Calculated properties

compound, space group, case, method, K0 [GPa], experiment
Ga3P2As, Imm2, at the lattice parameters of In3P2As, PBE, 18, -
gold, I4/mmm, -, PET-OMat-S (machine-learned potential), 138, "Au (Fm-3m): bulk modulus = 172 GPa (298 K, adiabatic, polycrystalline average)"
LiIn3, Pm-3m, at the lattice parameters of YIn3, PW91, 25, -
InBNP, P3m1, -, PET-MAD-S 1.6+D3(BJ) (machine-learned potential), 139, -
CSiO4, F-43m, -, PBEsol, 184, -
InGa3Te2Se2, P3m1, -, SevenNet-0+D3(BJ) (machine-learned potential), 25, -
dipalladium silicide, Fm-3m, -, LAK, 145, -
Al4SbP3, P-43m, -, PBE+D3(BJ), 76, -
Mg3Sb2, P-3m1, -, LDA, 48, "bulk modulus = 38 GPa (trigonal CaAl2Si2-type, 300 K, equation of state fit to powder XRD)"
L12 Pt3Mn, -, at the lattice parameters of Pt3Zn, PBE, 215, -
WSiC2, P3m1, -, PET-MAD-S 1.6 (machine-learned potential), 238, -
Pb2ScTaO6, Amm2, -, MACE-MPA-0 (machine-learned potential), 104, -
magnesia, P42/mnm, at the lattice parameters of ZnO, PBEsol, 115, "unstrained MgO (cubic, Fm-3m): bulk modulus = 160 GPa"
ScAl3O6, R3, -, MACE-MPA-0 (machine-learned potential), 204, -
aluminium arsenate, I-4, -, PBE, 24, "AlAsO4 (trigonal, P3121): bulk modulus = 36 GPa"
Al3NPAs, P3m1, -, MACE-MPA-0 (machine-learned potential), 93, -
open-framework elemental silicon (Si24), -, -, AM05, 82, "bulk modulus = 91 GPa (powder, synchrotron X-ray diffraction in a diamond anvil cell)"
ZrSeS, P-3m1, -, PBE+D3(BJ), 37, -
Ti4ZnPbC2, P-6m2, -, PET-OMat-S (machine-learned potential), 115, -
Ca2FeVO6, P4/mmm, -, PET-OMat-S (machine-learned potential), 141, -
Y2TaNbO8, C2, -, MACE-MPA-0 (machine-learned potential), 142, -
paraelectric hexagonal YGaO3, -, -, PBEsol, 182, -
C40 NbSi2, P6222, -, PBEsol, 188, "bulk modulus = 191.5 GPa (single crystal, resonant ultrasound spectroscopy)"
Li2ScSbS4, C2/m, -, MACE-MPA-0 (machine-learned potential), 50, -
rock salt indium(III) nitride, Fm-3m, -, PBE, 161, "bulk modulus = 163 GPa (rock-salt, high-pressure phase, zero-pressure value, energy-dispersive XRD)"
fcc titanium, -, -, PBEsol, 114, Ti (P63/mmc): bulk modulus = 105.1 GPa (isothermal)
Ni8Ge5Si3, Pm, -, SevenNet-0 (machine-learned potential), 141, -
Fe9Pt2Pd, P4/mmm, -, EAM (force field), 151, -
AgW2O6, Fm-3m, -, PET-OMAD-S (machine-learned potential), 235, -
CoNiCu, Imm2, -, SevenNet-l3i5 (machine-learned potential), 220, -
Y2GaAlO6, R3, -, MACE-MPA-0 (machine-learned potential), 164, -
ZrWCu6, Pmm2, -, EAM (force field), 101, -